First-principles data

Crystal; Space group; Theory; Result; expt.
HfSiAs; #129; PBEsol; 300 K nanowire resistivity for a square cross section 8 nm on a side 27.9 μΩ cm; -
RhTlCs2F6; #225; r2SCAN; net spin moment 0.0 μB per atom; -
Sc3Li10TeBr17; #1; r2SCAN; mean atomic volume 25 Å³ per atom; -
Sc3TlB; Pm-3m; r2SCAN; mean atomic volume 20 Å³ per atom; volume = 18.47 Å³/atom (diffraction)